DFT results

Calculations on zinc-blende CdTe in F-43m with PET-MAD-S 1.6 (machine-learned potential) yield an average volume per atom of 35.2 A^3/atom. When it is measured, the volume is 34.01 Å³/atom (diffraction).